DFT results

Crystal & Symmetry & System & observed & Functional & Cell volume per atom [Å^3/atom] \\
\hline
Sc3BTl & Pm-3m & - & volume 18.47 Å³/atom (diffraction) & PBE & 20.7 \\
Ge$_4$Ni$_2$PdPt & Pm & (001) in-plane biaxial strain of +2.4% & - & PBEsol & 14.9 \\
KYZr2O6 & P4/mmm & - & - & MACE-MPA-0 (machine-learned potential) & 14.2 \\
GeHf$_2$O$_8$Zr & Amm2 & - & - & PET-OMAD-S+D3(BJ) (machine-learned potential) & 10.6 \\
Ge$_2$Si$_2$WZr & Amm2 & - & - & PBE & 15.9 \\
AlB$_5$N$_6$ & P$\bar{6}$2m & +3% [1$\bar{1}$00] uniaxial strain & - & LDA & 9.4 \\
CdI2-type FeI$_2$ & - & - & - & rev-vdW-DF2 & 30.4 \\
Ag$_4$NiPdSn$_2$ & Pm & (001) in-plane biaxial strain of +2% & - & MACE-MPA-0 (machine-learned potential) & 18.1 \\
AsGa$_3$Sb$_2$ & Imm2 & - & - & PBEsol & 26.5 \\
FH$_2$La & P6/mmm & +2% [11$\bar{2}$0] uniaxial strain & - & PBEsol & 17.3 \\
24R-ZnS & R3m & - & ZnS (P63mc): volume 19.81 Å³/atom (diffraction) & PBE & 20.1 \\
BrCsGeI$_2$ & Pmmm & (001) in-plane biaxial strain of +1.6% & - & PBEsol & 38.5 \\
C$_2$N$_3$Nb$_3$Ti$_2$ & R3m & at 6 gigapascals & - & PET-OMat-S (machine-learned potential) & 10.5 \\
hexagonal CdSe & - & (11$\bar{2}$0) in-plane biaxial strain of +1.6% & unstrained CdSe (P63mc): volume 28.05 Å³/atom (diffraction) & r2SCAN & 29.3 \\
Al$_2$AsGaSb$_2$ & Imm2 & - & - & PBE & 28.0 \\
K$_3$Sb & Fm$\bar{3}$m & at 2 gigapascals & K3Sb (P63/mmc) at ambient pressure: volume 42.02 Å³/atom (diffraction) & PBE+D3 & 33.6 \\